Simulation summary

GGA-PBEsol run on MoTiZrN3 [#156] finished: volume per atom = 10.3 Å^3/atom
optB86b-vdW run on WVC2 [Pmm2] finished: volume per atom = 9.9 Å^3/atom
PET-OMAD-S (machine-learned potential) run on SnGe [P3m1], -2% biaxial strain in the (0001) plane finished: volume per atom = 27.9 Å^3/atom
GGA-PBE run on Zr5Hf2N7 [#12], C2/m order with 33% unlike pairs finished: volume per atom = 12.1 Å^3/atom
GGA-PBE run on CuAlCr4S8 [F-43m], +2% uniaxial strain along [111] finished: volume per atom = 17.8 Å^3/atom
SevenNet-l3i5 (machine-learned potential) run on V2MoNbO8 [#47], -1.6% biaxial strain in the (001) plane finished: volume per atom = 11.3 Å^3/atom
PET-OMat-S (machine-learned potential) run on ZnHg2Te3 [#5], +2% biaxial strain in the (100) plane finished: volume per atom = 32.6 Å^3/atom
rev-vdW-DF2 run on HfPtS4 [P2/m] finished: volume per atom = 20.1 Å^3/atom
MACE-MPA-0+D3(BJ) (machine-learned potential) run on Al2Ga3PAs4 [#160], -1% uniaxial strain along [0001] finished: volume per atom = 22.2 Å^3/atom
PW91 run on MnAuC2O6 [#148], at 5 GPa finished: volume per atom = 10.7 Å^3/atom
vdW-DF-cx run on TaLi2SbO6 [#146], at 3 GPa finished: volume per atom = 10.5 Å^3/atom
PBE+D2 run on Ni2AsSb [P-6m2], at 4 GPa finished: volume per atom = 15.2 Å^3/atom
rev-vdW-DF2 run on AuO2 [#69], -3% biaxial strain in the (001) plane finished: volume per atom = 16.0 Å^3/atom
PBE+D4 run on C [Fd-3m], -1.5% biaxial strain in the (001) plane finished: volume per atom = 5.5 Å^3/atom [observed: unstrained C (Fd-3m): volume 5.67 Å³/atom (diffraction)]
PET-OMAD-S (machine-learned potential) run on Ti2ZrNbSi4 [#47] finished: volume per atom = 15.4 Å^3/atom
DFT-LDA run on zinc-blende SiGe, at 4 GPa finished: volume per atom = 19.9 Å^3/atom
rSCAN run on zinc-blende MgO finished: volume per atom = 11.9 Å^3/atom [observed: MgO (Fm-3m): volume 9.34 Å³/atom (diffraction)]
EAM (force field) run on face-centered cubic Ti finished: volume per atom = 17.9 Å^3/atom [observed: Ti (P63/mmc): volume 17.66 Å³/atom (diffraction)]
PET-OMat-S (machine-learned potential) run on HgPb3STe3 [#156] finished: volume per atom = 40.3 Å^3/atom
GGA-PBEsol run on Al3Co6TaTi2 [#25] finished: volume per atom = 12.4 Å^3/atom
GGA-PBEsol run on HfZr3O8 [Pmm2] finished: volume per atom = 11.0 Å^3/atom
PET-OMat-S (machine-learned potential) run on PbGe4SiN8 [#12] finished: volume per atom = 10.9 Å^3/atom
rSCAN run on CsCl-type CuY finished: volume per atom = 20.7 Å^3/atom
GGA-PBE run on GeSi3O8 [#71] finished: volume per atom = 8.5 Å^3/atom
MEAM (force field) run on hexagonal close-packed Y, at 3 GPa finished: volume per atom = 31.3 Å^3/atom [observed: Y (P63/mmc) at ambient pressure: volume 33.01 Å³/atom (diffraction)]
GGA-PBEsol run on Al3ZrHfC4 [#187] finished: volume per atom = 11.7 Å^3/atom
GGA-PBEsol run on CuF [F-43m] finished: volume per atom = 13.6 Å^3/atom
r2SCAN meta-GGA run on Ga2LaN3 [#164] finished: volume per atom = 12.2 Å^3/atom
DFT-LDA run on AgCuAl [P3m1] finished: volume per atom = 14.1 Å^3/atom
r2SCAN meta-GGA run on SnGeSi [P3m1], -2.4% uniaxial strain along [0001] finished: volume per atom = 25.4 Å^3/atom
PET-OMat-S (machine-learned potential) run on VSi4C5 [R3m] finished: volume per atom = 10.7 Å^3/atom
EAM (force field) run on WMo [Amm2], -0.75% uniaxial strain along [010] finished: volume per atom = 15.8 Å^3/atom